Simulation summary

| Compound | Symmetry | Method | Remark | Volume [Å³/atom] | lab value |
|---|---|---|---|---|---|
| rhombohedral In6NP4As | R3, no. 146 | r²SCAN+D3(BJ)-ATM | - | 23.8 | - |
| SrBe2N2 | I4/mcm | SevenNet-0 (machine-learned potential) | - | 12.1 | volume 11.93 Å³/atom (diffraction) |
| monoclinic Pb3SnS4 | C2/m, no. 12 | MACE-MPA-0 (machine-learned potential) | - | 26.7 | - |
| monoclinic Cd3ZnTeSe3 | Cm, no. 8 | Stillinger-Weber (force field) | - | 27.9 | - |
| La5Zn4Al | P4/mmm | r²SCAN | - | 26.7 | - |
| cubic Fe7InC2 | Fm-3m, no. 225 | SevenNet-l3i5 (machine-learned potential) | - | 11.1 | - |
| Be3Mn4Si3O12Se | P-43n | HSE | not the ground state | 12.6 | - |
| rhombohedral CoNiAl6 | R3m, no. 160 | MACE-MPA-0 (machine-learned potential) | - | 14.7 | - |
| cubic ScAgZn2 | Fm-3m, no. 225 | GGA-PBEsol | - | 16.0 | - |
| cubic Mg2NF | Fd-3m, no. 227 | r²SCAN | - | 10.9 | Mg2NF (I41/amd): volume 11.00 Å³/atom (diffraction) |
| MgLi2SiSe4 | I-42m | LDA | - | 22.3 | - |
| wurtz-stannite Ag2CdSnS4 | - | r²SCAN | - | 24.6 | - |
| orthorhombic InAl4AsP4 | Imm2, no. 44 | HSE | - | 21.8 | - |
| tetragonal Hf2Sn | I4/mcm, no. 140 | r²SCAN | - | 22.0 | - |
| MgHgPb2S2Se2 | P2/m | MACE-MPA-0 (machine-learned potential) | - | 25.3 | - |
| monoclinic SnGeO3 | P21/c, no. 14 | r²SCAN+rVV10 | - | 17.5 | - |